NiFe in P4mm by PBEsol => density of states within about 0.2 eV of the Fermi level 0.766 states/eV per atom, spin polarisation near the Fermi level -43.27 %, largest spin moment on one atom 2.620 μB; vs measured: Fe0.5Ni0.5 (alloy, Fm-3m): ordered moment = 2.54 μB (single crystal, for Fe, 300 K, disordered, neutron scattering)
fcc cobalt by PBE => density of states within about 0.2 eV of the Fermi level 1.182 states/eV per atom, mean Fermi velocity 3.728 10⁵ m/s, spin polarisation near the Fermi level -73.58 %, shear modulus (Hill average) 103.5 GPa, Young's modulus (Hill average) 267.5 GPa, elastic constant C11 296.6 GPa; vs measured: Young's modulus = 199.7 GPa (β (fcc), 298 K), C11 = 225 GPa (298 K); Co (ε, hexagonal, P63/mmc): shear modulus = 76 GPa
VZnNd₂O₆ in P4/mmm, No. 123 by PBEsol (remark: doubtful) => density of states within about 0.2 eV of the Fermi level 0.921 states/eV per atom
Ga₄O₄TeSe in Cmmm, No. 65 by r2SCAN (remark: doubtful) => density of states within about 0.2 eV of the Fermi level 0.198 states/eV per atom
rock-salt hafnium monocarbide, +2% uniaxial strain along [001] by TPSS => density of states within about 0.2 eV of the Fermi level 0.142 states/eV per atom, energy relative to the unstrained cell 7.115 meV/atom, uniaxial stress, positive in tension 9.035 GPa
Ti4Al2CN in P-3m1, -0.5% biaxial strain in the (0001) plane by r²SCAN+rVV10 => density of states within about 0.2 eV of the Fermi level 0.425 states/eV per atom
Ge₂Ga₂Se₅ in P-3m1, No. 164, at 6 GPa by rev-vdW-DF2 => density of states within about 0.2 eV of the Fermi level 0.189 states/eV per atom
MoTaS₄ in P-6m2, No. 187, -1.2% biaxial strain in the (0001) plane by PBE => density of states within about 0.2 eV of the Fermi level 0.384 states/eV per atom